Benchmark for C6H11N9O10 (P21)

Volume: calculated: r2SCAN+rVV10 9.32 Å³/atom | expt.: 9.90 Å³/atom (173 K, diffraction)